DFT (PBEsol) run on Mg2SiGeP4 (I-4, #82) finished: formation energy = -0.36 eV per atom
PET-OMat-S (machine-learned potential) run on Mo7In (Im-3m, #229) finished: bulk modulus = 216 GPa
PBE+D3(BJ) run on WNbSe3Te (P3m1, #156), neutral vacancy on the W sublattice, 24-site supercell (remark: doubtful) finished: density of states within about 0.4 eV of the Fermi level = 0.837 states/eV per atom
SCAN run on Ru (Fm-3m, #225), neutral vacancy, 27-atom cell, chemical potentials of the pure elements (remark: doubtful: it includes the strain energy of another functional's geometry) finished: formation energy = 2.70 eV
DFT (PBEsol) run on FeNiSi2 (Pmn21), (010) surface, 10.6 Å film (remark: doubtful) finished: computed band gap = 0.00 eV
rVV10 run on VScBr6 (P-31m, #162), Ti atom occupying a Sc lattice site, on 1 of 6 sublattice sites finished: substitution energy = 1.48 eV
Stillinger-Weber (force field) run on ordered Cd0.4Zn0.6S (R3m, #160) finished: volume = 21.7 Å³ per atom
revPBE run on ordered Hf0.25Ti0.75 (Imm2, #44), (100) facet, 4.5 Å slab (remark: doubtful: it includes the strain energy of another functional's geometry) finished: surface energy = 1.81 J/m²
PET-MAD-S 1.6+D3(BJ) (machine-learned potential) run on MgCdTeS (Cm) finished: energy of mixing from MgCdS2 and MgCdTe2 in the P3m1 structure = 31.92 meV/atom
SevenNet-0 (machine-learned potential) run on Fe6Mn (C2/m, #12) finished: shear modulus (Hill average) = 55.76 GPa, Young's modulus (Hill average) = 146.0 GPa, Poisson's ratio (Hill average) = 0.309, longitudinal speed of sound in a polycrystal = 4.940 km/s, transverse speed of sound in a polycrystal = 2.596 km/s, elastic Debye temperature = 386.5 K
PBE+D3 run on cubic Na3PS4, (001) facet, 6.9 Å slab finished: electron affinity = 3.45 eV
DFT (PBE) run on Al2CuNi (P4/mmm, #123), (110) facet, 10.4 Å slab finished: surface energy = 1.26 J/m²
DFT (PBEsol) run on rutile TiO2 (P42/mnm), (110) surface, 16.2 Å film finished: surface energy = 0.70 J/m² [experiment: TiO2 (rutile, P42/mnm): mean surface energy = 2.2 J/m² (surface enthalpy)]
DFT (PBE) run on C14 Al2Hf (P63/mmc, #194), (10-10) facet, 9.1 Å slab finished: density of states within about 0.2 eV of the Fermi level = 0.496 states/eV per atom
DFT (PBEsol) run on TiNiCa3O6 (R-3c, #167) finished: lattice constant a = 9.210 Å, lattice constant c = 10.50 Å, density = 4.170 g/cm³, mean distance to the nearest neighbour = 2.061 Å, mean distance from Ni to its 6 nearest neighbours = 2.139 Å
DFT-LDA run on gamma-P3N5 (Imm2), (100) surface, 3.9 Å film finished: work function = 5.34 eV
HSE06@PBE run on HfO2, (001) film, about 8 Å thick finished: computed band gap = 4.78 eV
SevenNet-l3i5 (machine-learned potential) run on baddeleyite (ZrO2), (010) facet, 10.5 Å slab finished: surface energy = 2.02 J/m² [experiment: ZrO2 (monoclinic, P21/c): mean surface energy = 1.9 J/m² (surface enthalpy, derived from experimental data)]
r2SCAN+D3(BJ) run on ordered MoS1.5Te0.5 (Cm, #8) finished: hole mass (harmonic mean over directions) = 0.943 m_e
PBE+D3(BJ) run on VNbSnS6 (Cm, #8) finished: volume = 19.2 Å³ per atom
HSE06 hybrid DFT run on In2GaP2Sb (P3m1), (11-20) surface, 8.5 Å film finished: computed smallest direct gap = 1.526 eV
DFT (PBEsol) run on PtNiGeSi (P21/m), (010) surface, 5.4 Å film (remark: doubtful: it includes the strain energy of another functional's geometry) finished: surface energy = 1.60 J/m²
HSE06@PBE run on hexagonal diamond Si, (11-20) facet, hydrogen-terminated film, 9.6 Å thick finished: computed band gap = 1.95 eV [experiment: bulk Si (4-layer polytype, P63/mmc): band gap = 1.2 eV (optical transmission)]
r2SCAN meta-GGA run on wurtzite BP, neutral H in an interstitial position, 72-site supercell finished: computed widest gap near the Fermi level = 0.216 eV, computed gap between filled and empty levels = 0.216 eV [experiment: undoped BP (F-43m): band gap = 2.0 eV (300 K)]
PBE+D3(BJ) run on In6Se3TeS2 (Cm) finished: mean distance from S to its 3 nearest neighbours = 2.548 Å, mean distance from Te to its 3 nearest neighbours = 2.834 Å
DFT (PBEsol) run on B20 CoSi, In atom occupying a Si lattice site, on 1 of 16 sublattice sites (remark: doubtful) finished: net spin moment of the cell = 0.287 μB, largest spin moment on one atom = 0.027 μB
DFT (PBEsol) run on CuCo (P-6m2, #187), (11-20) facet, 4.9 Å slab finished: density of states within about 0.2 eV of the Fermi level = 1.165 states/eV per atom, spin polarisation near the Fermi level = -63.03 %, largest spin moment on one atom = 1.819 μB
DFT (PBEsol) run on ordered ZnTe0.75S0.25 (P-43m, #215) finished: density = 5.487 g/cm³, mean distance to the nearest neighbour = 2.471 Å, lattice constant a = 5.893 Å, mean distance from Te to its 4 nearest neighbours = 2.612 Å
HSE06@PBE run on Al2YLaO6 (R32, #155), Pb atom occupying an Al lattice site, on 1 of 8 sublattice sites (remark: doubtful) finished: computed widest gap near the Fermi level = 3.005 eV
DFT (PBEsol) run on TeSe (P4/mmm), (110) surface, 11.5 Å film finished: surface energy = 0.25 J/m²
DFT (PBEsol) run on ordered Zr0.5Ti0.5Si (Pmn21, #31), (100) facet, 9.2 Å slab finished: mean distance to the nearest neighbour = 2.496 Å, distance between the film's outermost nuclei = 7.548 Å, shortest distance between two atoms = 2.382 Å
PBE+rVV10L run on Sn4NbTaSe12, nanosheet finished: density of states within about 0.4 eV of the Fermi level = 0.283 states/eV per atom